crystal, space group, case, theory, cell volume per atom [A^3/atom], measured
CS2, P42/mnm, -, rVV10, 25.6, -
CSe2, #205, at 2 GPa, HSE06+D3, 26.5, -
In2Si2O7, C2/m, -3% biaxial strain in the (010) plane, DFT-PBEsol, 11.7, "unstrained In2Si2O7 (C2/m): volume 11.89 Å³/atom (300 K, diffraction)"
Ni3Ta4, #191, -, hybrid DFT (HSE06), 14.6, -